Within PBE+D3(BJ), monoclinic InBi$_{2}$Sb$_{3}$Te$_{9}$ (Cm) is found to have a lattice constant a of 20.09 Å, a b of 4.314 Å, a unit cell dimension c of 13.99 Å, a ρ of 7.087 g/cm^3, an average nearest-neighbor distance of 3.017 Å and a lattice parameter β (conventional cell) of 127.7 deg. Within PBEsol, 2-MnP$_{4}$ is found to have a lattice constant a of 5.069 Å, a b of 5.781 Å, a unit cell dimension c of 5.815 Å, a ρ of 4.168 g/cm^3, an average nearest-neighbor distance of 2.202 Å and a smallest interatomic separation of 2.183 Å. Experimentally, it has a = 5.861, b = 5.104, c = 5.836 Å (diffraction, on the paper's own axes) and a density of 4.065 g/cm³ (triclinic 2-layer (2L), 298 K, X-ray density).